ordered Sn0.5Si0.5O2 in F-43m by MACE-MPA-0+D3(BJ) (machine-learned potential) → volume 23 Å3/atom
ordered GaTe0.25Se0.75 in P3m1, uniaxial strain ε = -0.75% along [1-100] by PBE+D4 → calculated lowest direct bandgap 0.495 eV
VTaO4 in Cmc21 by PBEsol → maximum site-projected spin moment 1.872 μ_B
Na5LiSe6 in P-62m, pressure: 4.5 GPa by PET-MAD-S 1.6 (machine-learned potential) → volume 22 Å3/atom
LuYAl2O6 in I-42m by r²SCAN → calculated lowest direct bandgap 4.365 eV
Ca3HfCAs2 in P-6m2 by PBE → calculated density 4.493 g/cm3, mean nearest-neighbor separation 2.631 angstrom, cell length a 4.178 angstrom, unit-cell edge length c 11.26 angstrom, average nearest-neighbor distance at the 3-coordinate Hf site 2.412 angstrom
cubic strontium zirconium oxide by PBEsol → volume 14 Å3/atom [experiment: SrZrO3 (Pnma): volume 13.79 Å³/atom (diffraction)]
ordered Sn0.5Ge0.5O2 in Cmmm by GLLB-SC → calculated energy band gap 2.9 eV